DFT results

Formula, Symmetry, measured, Theory, Atomic volume [Å^3/atom]
As1 Li1 Mn1, P4/nmm, volume = 18.72 Å³/atom (diffraction), r²SCAN+rVV10, 17.1
Au1 I3 Li2, C222, -, r²SCAN+rVV10, 32.7
Pa1 Pt2 Th1, P21/c, -, r2SCAN meta-GGA, 23.4
K1 La1 S4 Si1, P21, -, r²SCAN+rVV10, 25.4
Ca1 Lu2 Po4, Cmmm, -, r²SCAN+rVV10, 33.9
Au1 O2 Rb1, Cmcm, volume = 20.89 Å³/atom (diffraction), HSE06 hybrid DFT, 22.1
α-SnSe, Pnma, SnSe (Fm-3m): volume = 27.27 Å³/atom (diffraction), r²SCAN+rVV10, 27.2
Bi2 Li1 Pt1, P-3m1, -, r2SCAN meta-GGA, 23.3
AlI3, P21/c, volume = 41.17 Å³/atom (diffraction), r²SCAN+rVV10, 40.9
scheelite-type CaZnF4, -, volume = 13.00 Å³/atom (diffraction), r2SCAN meta-GGA, 12.7
Sr2MgNi3N3, Amm2, -, r2SCAN meta-GGA, 16.0
O8 Sc1 Ta2 Tb1, C2, -, GGA-PBEsol, 11.5
Be2 O3 Rb2, C2/c, -, r²SCAN+rVV10, 17.3
Hf1 Li1 Se2, R-3m, -, r²SCAN+rVV10, 19.5
half-Heusler LuPdBi, F-43m, -, r2SCAN meta-GGA, 24.0
Ba2BiPtO6, Fm-3m, -, GGA-PBEsol, 15.0
Bi3 La1 O4 S2, Pc, -, r2SCAN meta-GGA, 18.5
As2 Fe1 Rb1 Zn1, I-4m2, -, HSE06 hybrid DFT, 24.5
Ca1 P2 Zn1, P4/mmm, -, r2SCAN meta-GGA, 20.8
Na5 Nb7 O24 Sr4, R3, -, r2SCAN meta-GGA, 12.8
H2 O3 Si2, P6mm, "H2 O3 Si2 (R-3): volume = 12.79 Å³/atom (100 K, diffraction)", r2SCAN meta-GGA, 16.5
Cs3 O4 V1, I-43m, -, r²SCAN+rVV10, 23.4
Ca2NiIrN2, P42/mnm, -, r²SCAN+rVV10, 15.4
B7 H1 Os4 Ru2, P63/mmc, -, GGA-PBEsol, 9.3
LiNbO3-type LiTaO3, -, volume = 10.56 Å³/atom (diffraction), r2SCAN meta-GGA, 10.5
S2 Y1 Zr1, P63/mmc, -, r2SCAN meta-GGA, 19.4
Sr3 Tl5, Cmcm, -, r2SCAN meta-GGA, 32.4
Mo2 Re1, I4/mmm, -, r2SCAN meta-GGA, 15.3
Ga1 Nb2 V3, R-3m, -, r2SCAN meta-GGA, 15.0
Cr2 Hg1 O8 Zn1, C2/m, -, r2SCAN meta-GGA, 13.4
B3 Cs1 H12 Rb2, Imm2, -, r2SCAN meta-GGA, 17.2
Ca1 Pd2 Sc1, P4/mmm, -, r2SCAN meta-GGA, 19.7